Calculated properties

Nb3Sb (Pm-3n); r2SCAN; volume per atom 18 Å³ per atom [measured: volume = 18.24 Å³/atom (diffraction)]
PtNiSi2 (P4mm); PBEsol; volume per atom 13 Å³ per atom
FeTeS (Pmn21); PBEsol; volume per atom 17 Å³ per atom
rutile cobalt difluoride; CHGNet 0.3.0 (machine-learned potential); volume per atom 12 Å³ per atom [measured: volume = 11.69 Å³/atom (diffraction)]
Ag3NbO4 (C2/c); PBEsol; volume per atom 15 Å³ per atom
Fe4Co (I4/m); PBE; volume per atom 12 Å³ per atom
Hf2TiCN2 (Imm2); PBE; volume per atom 11 Å³ per atom
ZrGe2Si3N8 (Pm); MACE-MPA-0 (machine-learned potential); volume per atom 12 Å³ per atom
zinc-blende indium(III) arsenide (F-43m); PET-MAD-S 1.6 (machine-learned potential); volume per atom 28 Å³ per atom [measured: volume = 27.79 Å³/atom (diffraction)]
Al2InGaN2As2 (Cmm2); PBE; volume per atom 18 Å³ per atom
TiGeSi (P21/c); PBEsol; volume per atom 15 Å³ per atom
YNi2B2C (I4/mmm); PBEsol; volume per atom 11 Å³ per atom
C40 tungsten disilicide; SevenNet-0 (machine-learned potential); volume per atom 14 Å³ per atom [measured: WSi2 (I4/mmm): volume = 13.48 Å³/atom (diffraction)]
YTaGa6 (I4mm); PBE; volume per atom 18 Å³ per atom
ordered Al0.25In0.75P0.25As0.75 (Pm); PET-OMAD-S (machine-learned potential); volume per atom 26 Å³ per atom
LiZn (Cmmm); r2SCAN; volume per atom 14 Å³ per atom [measured: LiZn (Fd-3m): volume = 15.14 Å³/atom (diffraction)]
Si2GeC (P-4m2); r2SCAN; volume per atom 15 Å³ per atom
ordered Si0.25Ge0.75O2 (P3m1); LDA; volume per atom 19 Å³ per atom
zinc-blende GaP (F-43m); PET-MAD-S 1.6+D3(BJ) (machine-learned potential); volume per atom 20 Å³ per atom [measured: volume = 20.24 Å³/atom (diffraction)]
TiSnS2Se2 (P2/m); LDA; volume per atom 21 Å³ per atom
ordered Ga0.5Al0.5P (Pmc2_1); PBEsol; volume per atom 20 Å³ per atom
CdCl2-type CoCl2 (R-3m); rev-vdW-DF2; volume per atom 20 Å³ per atom [measured: volume = 21.09 Å³/atom (diffraction)]
ordered Sn1.5Ge1.5N4 (Pm); PBEsol; volume per atom 14 Å³ per atom
Hg3Li (P6_3/mmc); PBE; volume per atom 23 Å³ per atom